Calculated properties

Within TPSS, WMoS2Te2 (P3m1) is found to have a calculated HOMO-LUMO gap of 0.107 eV.

Experiment gives Ga2AlN3 (alloy, P63mc) a band gap of 4.09 eV (film, photoluminescence peak). C substituting for N (site 4 of 6) in Ga2AlN3 (Cm) (8.33% C) was studied in PBE+D3(BJ), where its calculated maximum bandgap in the neighbourhood of the Fermi energy equals 2.200 eV and its calculated HOMO-LUMO gap equals 0.000 eV.

As measured, RbMnF3 (Pm-3m) has a = 4.25 Å. Within PBEsol, perovskite RbMnF3 (Pm-3m) is found to have a cell length a of 4.224 Å.

A neutral Te vacancy in ZnTe (F-43m) (32-atom cell) was studied in PBEsol, where its mean radial displacement of the defect's first coordination shell (positive outward) equals -0.131 Å and its largest displacement of a host atom equals 0.889 Å.

Pb$_4$GeSeTe$_4$ (R3m) was studied in PBE, where its direction-averaged hole mass m$_h$ (harmonic mean) equals 0.194 m_e.

SnGe$_5$ (Imm2) was studied in PET-OMat-S (machine-learned potential), where its atomic volume equals 25.9 Å³/atom.

Within r2SCAN+SOC, Zr substituting for Hf in HfMoCN (P3m1) (1 in 9) (remark: doubtful: it includes the strain energy of another functional's geometry) is found to have a ΔE$_{sub}$ of 0.05 eV.

Within PBEsol, the (001) surface of WCu (Cmme) (8.0 Å film) is found to have a workfunction of 5.53 eV.